Computed values

| compound | symmetry | case | functional | remark | result | experimental value |
|---|---|---|---|---|---|---|
| B2NP | Amm2 | - | DFT (LDA) | doubtful: it includes the strain energy of another functional's geometry | heat of formation -0.35 eV/atom | - |
| S1 Se1 Zr1 | P3m1 | - | hybrid DFT (HSE06) | - | calculated E_gap 1.11 eV | S1 Se1 Zr1 (alloy, P-3m1): band gap = 1.32 eV (optical absorption) |
| Mo3ReS8 | P-6m2 | at 1.5 GPa | DFT (r2SCAN) | - | N(E) within ~0.4 eV of E_F 0.248 states/eV per atom | - |
| C1 Si11 | Cm | - | DFT (PBEsol) | doubtful: it includes the strain energy of another functional's geometry | heat of formation 0.12 eV/atom | - |
| NbRu3O8 | Cmmm | -1.5% uniaxial strain along [100] | GFN1-xTB (tight binding) | doubtful: it relaxed to a cell whose proportions differ from the given one's by over 8% | E_strain 1.450 meV atom⁻¹; σ_uniaxial (tensile > 0) -3.834 GPa | - |
| Si1 Sn1 | Cm | (001) biaxial strain, ε = +3% | revTPSS | - | N(E) within ~0.4 eV of E_F 0.426 states/eV per atom; ⟨σ_∥⟩ (tension positive) 1.750 GPa | - |
| Co2 La1 Si1 | R3̄m | - | PET-OMat-S (machine-learned potential) | - | cell volume per atom 17.4 Å³/atom | - |
| half-Heusler ZrNiSn | - | (001) biaxial strain, ε = -2% | PET-MAD-S 1.6 (machine-learned potential) | without LO-TO splitting | highest optical phonon frequency at Γ 235 cm⁻¹ | - |
| AlIn3O6 | R-3 | R3 order with 12% unlike pairs | SevenNet-0 (machine-learned potential) | - | heat of formation -1.89 eV/atom | - |
| rhombohedral graphite (C) | R-3m | started as R-3m (form 1) | r2SCAN+rVV10 | - | cell volume per atom 8.7 Å³/atom | volume = 8.74 Å³/atom (diffraction) |
| Cr1 N2 Ti1 | P4/mmm | fixed CrZrN₂ cell | DFT (PBE) | - | longitudinal wave velocity of the polycrystalline aggregate 7.139 km/s; shear sound speed (polycrystalline) 4.528 km/s; elastic Debye temperature θ_D 668.8 K | - |
| Cr2PAs | Pmn21 | - | DFT (PBE) | doubtful | N(E) within ~0.2 eV of E_F 0.999 states/eV per atom | - |
| Nb1 S3 Se1 Sn1 | P3m1 | - | optB88-vdW | - | N(E) within ~0.2 eV of E_F 0.514 states/eV per atom | - |
| Bi2 In1 Sb1 Te6 | - | two-dimensional (2D) nanosheet | HSE06@PBE | doubtful | ionisation energy 5.35 eV | - |
| N4 Ti3 Zr1 | C2/m | - | DFT (PBE) | - | N(E) within ~0.2 eV of E_F 0.424 states/eV per atom | - |
| TiMoN2 | C2/m | +1.6% biaxial strain in the (100) plane | DFT (r2SCAN) | - | cell volume per atom 10.0 Å³/atom | - |